formula; symmetry; case; lab value; method; volume [Å³/atom]
Ti₄AuAsO₂; P-6m2, hexagonal; -; -; r2SCAN; 13
IrPt₄Ag₃; P3m1, trigonal; ε_biax = +1% in the (0001) plane; -; PET-OMat-S (machine-learned potential); 16
TiW2Al2; P4/mbm; -; -; r2SCAN; 15
rock-salt cadmium monoxide; -; uniaxial [001] strain of -3%; unstrained CdO (Fm-3m): volume 12.94 Å³/atom (diffraction); optB88-vdW; 13
HfGeO4; I41/a; +2.4% biaxial strain in the (110) plane; unstrained HfGeO4 (I41/a): volume 10.34 Å³/atom (diffraction); PBEsol; 10
Ba3FeSn2O9; P-3m1; -; -; AM05; 14
TaCoIrNi; Pmmm, orthorhombic; -; -; PBEsol; 13
Sn₄C₂TeSe; P-6m2, hexagonal; -; -; MS1; 20